DFT results

Crystal, Symmetry, Case, Method, Remark, Result, lab value
AlSr₃PO₃, P6₃/mmc, -, DFT (PBEsol), -, V/N 21.1 Å3/atom, -
RuTiBaAs₂, I-4m2, -, r2SCAN meta-GGA, -, crystal density 6.592 g/cc; avg. NN distance r_NN 2.705 Å; cell parameter a 3.956 Å; lattice constant c 14.04 Å; Ti-site bond length averaged over the 8 nearest neighbours 2.664 Å, -
AlPd₆Y, P4/mmm, -, r2SCAN meta-GGA, -, electrical resistivity at 300 K 24.9 μΩ cm, -
Ba4CoCuO6, C2/m, -, PET-OMat-S (machine-learned potential), -, V/N 18.2 Å3/atom, -
SrIn2O4, Cmcm, -, r2SCAN meta-GGA, -, static ε_r 16.1, "SrIn2O4 (Pnma): static permittivity 12.3 (polycrystal, 96.5% dense, microwave dielectric measurement)"
TaW4, R-3m, -1% biaxial strain in the (11-20) plane, r2SCAN+SOC, -, V/N 16.1 Å3/atom, -
CdRhHf₄, P4/mmm, -, PET-MAD-S 1.6 (machine-learned potential), -, bulk modulus 114 GPa, -
B19 PtTi, -, -2% biaxial strain in the (001) plane, MACE-MPA-0 (machine-learned potential), -, strain energy 12.81 meV per atom; direction-averaged in-plane stress σ_ip (positive for tension) -6.790 GPa, -
Zn₇Se₂Te₅, C2/m, -, DFT (PBEsol), -, E_f -0.23 eV/atom, -
ZrLuN₂, R-3m, -, HSE06 hybrid DFT, -, density of electronic states g(E) within roughly 0.2 eV on either side of the Fermi level 0.207 states/eV per atom; average electron speed at the Fermi level 9.209 10⁵ m/s, -
AgPtTa₆, Pm-3, -, PET-OMAD-S (machine-learned potential), -, bulk modulus 206 GPa, -
NbB4, Immm, -, r2SCAN meta-GGA, -, V/N 9.1 Å3/atom, -
Mg₄CsSb₃, P4/mmm, -, MACE-MPA-0 (machine-learned potential), -, elastic modulus C44 11.10 GPa; Poisson's ratio ν_H in the Hill approximation 0.275; longitudinal wave velocity of the polycrystalline aggregate 3.369 km/s; v_t (polycrystal) 1.876 km/s; θ_D^el 193.9 K, -
Sr3CaBi6, C2, -, MACE-MPA-0 (machine-learned potential), -, G_H 14.89 GPa; Young's modulus (Voigt–Reuss–Hill average) 39.25 GPa; Γ-point frequency of the computational cell's topmost phonon branch 128.8 cm-1; ΔH_mix relative to Ca₂Bi₃ (Immm) and Sr₂Bi₃ (Immm) 2.308 meV per atom; Poisson's ratio ν_H in the Hill approximation 0.318; longitudinal wave velocity of the polycrystalline aggregate 2.789 km/s, -
NbTa₄MoC₆, P3m1, -, rSCAN, -, density of electronic states g(E) within roughly 0.4 eV on either side of the Fermi level 0.370 states/eV per atom, -
ordered Mg₀.₇₅Zn₀.₂₅O, R-3m, -0.8% uniaxial strain along [1-100], PET-MAD-S 1.6+D3(BJ) (machine-learned potential), -, "average κ_L at 300 K 14.02 W/(m K); basal-plane (⊥ c) lattice thermal conductivity at T = 300 K 17.44 W/(m K); c-axis lattice thermal conductivity at 300 K 7.181 W/(m K); mean phonon thermal conductivity κ_ph at 300 K, excluding phonon-isotope scattering 14.77 W/(m K)", -
Ba₃GeO, Pm-3m, -, r2SCAN meta-GGA, -, V/N 31.0 Å3/atom, -
AlKSi, P6₃/mmc, -, r2SCAN+D3(BJ), -, computed E_gap 0.59 eV, -
Ca₂AsI, R-3m, -, LAK, doubtful: it includes the strain energy of another functional's geometry, E_f -1.58 eV/atom, -
BaNi2SbAs, I4mm, -, PBEsol+SOC, -, density of electronic states g(E) within roughly 0.2 eV on either side of the Fermi level 0.716 states/eV per atom, -
Ga3AlN4, P-43m, -, PBEsol on HSE06 bands + SOC, doubtful, directionally averaged hole mobility at 300 K 52.39 cm²/(V s); hole mobility along the stress direction at 300 K 52.39 cm²/(V s); mean hole mobility transverse to the applied stress at 300 K 52.39 cm²/(V s), -
YIn2Cu3O6, C2/m, -, SOGGA, doubtful, direction-averaged hole mass m_h (harmonic mean) 4.394 m_0, -
GaB₃Sb₄, Pmm2, -, r2SCAN+SOC, -, E_f 0.28 eV/atom, -
rammelsbergite (NiAs₂), -, -, DFT (PBEsol), -, density of electronic states g(E) within roughly 0.2 eV on either side of the Fermi level 0.389 states/eV per atom; direction-averaged Drude plasma frequency 4.450 eV, -
GaHf₂, I4/mmm, -, r2SCAN meta-GGA, -, computed E_gap 0.00 eV, "GaHf2 (C16 (Al2Cu type), I4/mcm): band gap 0 eV (a metal, no gap)"
RbClF2, R-3m, -, DFT (PBEsol), -, minimum optical phonon frequency ω_min at the Γ point (imaginary modes negative) 63.11 cm-1; ⟨ε_∞⟩ 2.054; long-wavelength index of refraction (isotropic average) 1.433; birefringence Δn (n_e − n_o) 0.233, -
Al₃RhTa₂, P6₃/mmc, -, DFT (PBEsol), -, electrical resistivity at 300 K 44.7 μΩ cm, -
Al₃CoTi₂, R-3m, at 4 GPa, MS-PBEl, -, density of electronic states g(E) within roughly 0.2 eV on either side of the Fermi level 0.850 states/eV per atom, -
Al₄MgAgLa, P4/mmm, on the lattice of LaAgMgIn4, DFT (PBEsol), -, minimum optical phonon frequency ω_min at the Γ point (imaginary modes negative) 62.82 cm-1, -
ordered Cd₀.₅Hg₀.₅Se₀.₅Te₀.₅, Pm, -, MACE-MPA-0 (machine-learned potential), -, E_f -0.37 eV/atom, -
AlCoSi, F-43m, -, PBEsol+DMFT, -, max. long-lived d moment (PM state) 0.108 Bohr magnetons; max. instantaneous d moment 1.288 Bohr magnetons; QP mass enhancement 1.197, -
Ni₅V, P4/mmm, -, DFT (PBEsol), -, magnetization M 0.34 Bohr magnetons per atom, -